First-principles data

formula	symmetry	system	expt.	method	remark	result
NaPbSeCl	R3m	-	-	GGA-PBEsol	-	average volume per atom 26.7 Å³/atom
tetragonal MnPtCu₂	I4/mmm	+1.5% uniaxial strain along [110]	-	r²SCAN	-	lowest Γ-point phonon frequency excluding acoustic modes (imaginary reported as negative) 145.7 1/cm
orthorhombic GaAl₂As₃	C222	-	-	r²SCAN	-	mass per unit volume 4.221 g cm⁻³; average nearest-neighbour interatomic distance 2.456 Å; unit cell dimension a 5.676 Å; b-axis lattice constant 17.03 Å; cell length c 5.674 Å; average nearest-neighbor distance at the 4-coordinate As site 2.457 Å
rhombohedral Pb₄CdSTe₄	R-3m	+3% uniaxial strain along [1-100]	-	DFT-LDA	-	average volume per atom 29.6 Å³/atom
KNa2P	Fm-3m	-	-	PET-OMat-S (machine-learned potential)	-	formation energy -0.27 eV per atom
CsK4F5	C2/m	-	-	GGA-PBEsol	-	formation energy -2.69 eV per atom
triclinic ZnCdSn₂P₃Sb	P1	on the lattice of MgZnSn2P3Sb	-	DFT-LDA	-	calculated Eg^dir 0.291 eV
zinc blende ZnS	-	+4.5% shear strain between [110] and [001]	unstrained ZnS (F-43m): highest zone-centre phonon 277.5 cm⁻¹ (16 K, Raman scattering)	BLYP+D3(BJ)	without LO-TO splitting	highest Γ-point phonon frequency 281 1/cm
Hf5Ga2C3	R-3m	at 4 GPa	-	r2SCAN+SOC	-	DOS within ~0.2 eV of EF 0.218 states/eV per atom
monoclinic NiAl₅	C2/m	-	-	WC	-	DOS within ~0.2 eV of EF 0.391 states/eV per atom
Ca2SSe	P4/mmm	-0.75% biaxial strain in the (001) plane	-	r²SCAN	-	unit cell dimension a 4.090 Å; cell length c 5.843 Å; mass per unit volume 3.248 g cm⁻³; average nearest-neighbour interatomic distance 2.892 Å; minimum first-shell distance around Ca 2.892 Å; d_max from Ca to its first coordination shell 2.921 Å
monoclinic Mg₂Si₂PSbAs₂	C2	+3% biaxial strain in the (001) plane	-	MACE-MPA-0 (machine-learned potential)	-	average volume per atom 25.4 Å³/atom
Na	Im-3m	-1.5% biaxial strain in the (111) plane	unstrained Na (Im-3m): resistivity 4.69 μΩ cm (298 K)	r²SCAN	-	ρ(300 K) 3.0 uOhm cm
SnGe2Si2C	P1	-	-	r²SCAN	-	mean interatomic distance between tin and its 2 nearest neighbouring atoms 2.450 Å
tetragonal Na₂SrSnS₄	I-42m	-	-	LDA+SOC	-	conduction-band effective mass 0.28 m₀
monoclinic Rb₂ZrF₄Cl₂	C2/m	-	-	r2SCAN+D3(BJ)	-	relative permittivity εr (electronic contribution, averaged over directions) 2.333; mean long-wavelength refractive index 1.527
Co2NiSn2	R3m	-	-	optPBE-vdW	-	DOS within ~0.2 eV of EF 0.759 states/eV per atom
tetragonal BaHfN₂	P4/nmm	-	band gap 2.17 eV (polycrystal, optical absorption edge)	HISS	-	calculated band-gap energy 2.80 eV
VIr2Rh	P4/mmm	-1% biaxial strain in the (110) plane	-	BEEF-vdW	without LO-TO splitting	highest Γ-point phonon frequency 225 1/cm
monoclinic Li₂SnGeSe₃S	Cm	+1.6% biaxial strain in the (100) plane, other dimensions held	-	BEEF-vdW	-	calculated band-gap energy 1.48 eV
orthorhombic Nb₂TaMo	Pmmm	-	-	WC	-	DOS within ~0.2 eV of EF 1.131 states/eV per atom; mean carrier speed at the Fermi energy 5.435 10⁵ m/s
tetragonal LaIrGa₃	I4mm	-	-	SevenNet-0 (machine-learned potential)	without LO-TO splitting	highest Γ-point phonon frequency 203 1/cm
NbGe2	I4/mmm	-	-	MACE-MPA-0 (machine-learned potential)	-	lowest Γ-point phonon frequency excluding acoustic modes (imaginary reported as negative) 156.8 1/cm
wurtzite BeO	P63mc	-	exciton binding energy 175 meV (wurtzite), refractive index 1.719 (bromellite (wurtzite type), at 589 nm)	HSE06+BSE	-	ground-state direct-exciton binding energy 0.714 eV; optical gap (lowest bright exciton) 8.924 eV; index of refraction at 589 nm (excitons included) 1.771
rhombohedral Sr₂CoCu	R3m	-	-	GGA-PBEsol	-	formation energy 0.15 eV per atom
trigonal RbMoSO₆	P312	-	-	GGA-PBEsol	doubtful: differences from other cells or methods may come from unequal k-meshes, smearings or other settings	highest spin magnetic moment among all atomic sites 0.113 μB
tetragonal YNi₂Al	P4/mmm	-	-	GGA-PBEsol	-	formation energy -0.42 eV per atom
trigonal LaZrSbO₆	P312	-	-	r²SCAN	-	conduction-band effective mass 0.59 m₀
orthorhombic MgCdZn₂O₄	Pmm2	-	-	r2SCAN-L	doubtful: it includes the strain energy of another functional's geometry	formation energy -1.76 eV per atom
tetragonal Sr₄ZnO₅	I4/mmm	-	-	MACE-MPA-0 (machine-learned potential)	-	average volume per atom 16.4 Å³/atom
tetragonal YPtAuAg	I-4m2	+0.5% uniaxial strain along [001]	-	DFT-LDA	-	average volume per atom 17.7 Å³/atom
rhombohedral AgPt₂Zn₂Ga₂	R-3m	-	-	r²SCAN	-	DOS within ~0.2 eV of EF 0.266 states/eV per atom